Calculated properties

Formula, Symmetry, Case, Theory, Remark, Result, experiment
Ga2Al4N3Sb3, P3m1, at 1 GPa, rVV10, -, average volume per atom 18 Å³/atom, -
HfWO5, Pmn21, uniaxially strained by -0.5% along [100], SevenNet-0+D3(BJ) (machine-learned potential), -, average volume per atom 14 Å³/atom, -
Hf3Zr3Ti2O16, C2, -, MACE-MPA-0+D3(BJ) (machine-learned potential), -, average volume per atom 11 Å³/atom, -
NiCu, Pmmn, biaxially strained by +0.75% in the (001) plane, MACE-MPA-0 (machine-learned potential), -, "ΔE vs. the undeformed cell 1.054 meV atom⁻¹; average in-plane normal stress (+ tensile, − compressive) 1.954 GPa", -
zinc-blende InSb, F-43m, +0.8% uniaxial strain along [111], DFT (PBEsol), -, ΔE vs. the undeformed cell 0.432 meV atom⁻¹; axial stress under uniaxial loading (tensile positive) 0.522 GPa, -
MnNiPI, P3m1, -, DFT (PBEsol), -, average DOS within approximately ±0.2 eV of the Fermi level 0.534 states/eV per atom; mean carrier speed at the Fermi energy 3.017 10⁵ m/s; spin polarisation of the electronic states near the Fermi level 53.16 %; highest spin moment of any atom 3.275 Bohr magnetons, -
ZrMoN2, P4/mmm, same cell size and shape as ZrHfN2, DFT (PBEsol), -, "elastic stiffness c13 108.3 GPa; elastic stiffness c33 445.0 GPa; elastic stiffness c44 84.18 GPa; νH 0.300; longitudinal sound speed in the polycrystalline material 6.829 km/s; speed of sound (shear waves, polycrystal) 3.653 km/s", -
TaAg3, Pm-3m, uniaxially strained by +3% along [111], DFT (PBE), -, theoretical Eg 0.0 eV, -
CdSnSeTe, R3m, -, MACE-MPA-0 (machine-learned potential), -, formation enthalpy -0.4 eV per atom, -
Cu2NiSe3, P-6m2, -, DFT (PBE), -, net magnetization 0.1 Bohr magnetons per atom, -
InF3, Pm-3m, -, MACE-MPA-0+D3(BJ) (machine-learned potential), -, minimum optical phonon frequency ω_min at the Γ point (imaginary modes negative) 111.7 cm^-1, -
MnCoNi2, Pmmm, "uniaxially strained by -3% along [100], zero transverse strain", DFT (PBEsol), -, net magnetization 0.0 Bohr magnetons per atom, -
K2Ca2AsBi, P4mm, same cell size and shape as K2Ca2AsSb, DFT (PBE), -, nearest-neighbor distance averaged over all atoms 3.174 Å; mean Bi-site bond distance (CN = 5) 3.240 Å, -
vanadium diphosphide, P6/mmm, -, DFT (PBE), -, average DOS within approximately ±0.2 eV of the Fermi level 0.919 states/eV per atom; directionally averaged bare plasma frequency 8.619 eV; ωp (basal plane) 8.127 eV; Drude plasma frequency for light polarized along c 9.527 eV; ρ0λ averaged over transport directions 4.903 10⁻¹⁶ Ω m²; resistivity–mean free path product in the basal plane 5.406 10⁻¹⁶ Ω m², -
W6PdZn, P4/mmm, -, RPBE, -, average DOS within approximately ±0.2 eV of the Fermi level 0.592 states/eV per atom, -
CsK2, P63/mmc, biaxially strained by -2% in the (0001) plane, DFT-LDA, -, a-axis length 8.299 Å; lattice parameter c 14.46 Å; mass per unit volume 1.626 g/cm^3; nearest-neighbor distance averaged over all atoms 4.398 Å; shortest Cs–X distance (X in the first shell) 4.877 Å; longest Cs–neighbour distance in the first coordination sphere 5.413 Å, -
BiPSe4, Cmcm, -, DFT (PBEsol), -, average volume per atom 29 Å³/atom, -
silver nitrite, Imm2, uniaxially strained by +2.4% along [100], rVV10, -, average volume per atom 14 Å³/atom, unstrained AgNO2 (Imm2): volume 14.10 Å³/atom (diffraction)
Ag2CuSn, Pmn21, biaxially strained by -1.2% in the (001) plane, DFT (PBEsol), -, average volume per atom 17 Å³/atom, -
manganese distannide, I4/mcm, -, r2SCAN meta-GGA, doubtful, average volume per atom 21 Å³/atom, "volume 19.94 Å³/atom (157 K, diffraction)"
hafnium germanate, Cmmm, -, SevenNet-0 (machine-learned potential), -, K0 206 GPa, HfGeO4 (I41/a): bulk modulus 242 GPa
ordered GaP0.5Sb0.5, R3m, biaxially strained by -2.4% in the (11-20) plane, DFT (PBE), -, "ΔE vs. the undeformed cell 11.94 meV atom⁻¹; average in-plane normal stress (+ tensile, − compressive) -3.117 GPa", -
Na2Zn2CSe, P4mm, -, DFT (PBEsol), -, formation enthalpy 0.0 eV per atom, -
In6SbAs2P3, P31m, biaxially strained by -1% in the (0001) plane, PET-MAD-S 1.6 (machine-learned potential), without LO-TO splitting, maximum zone-center phonon frequency (no LO-TO splitting) 313 cm^-1, -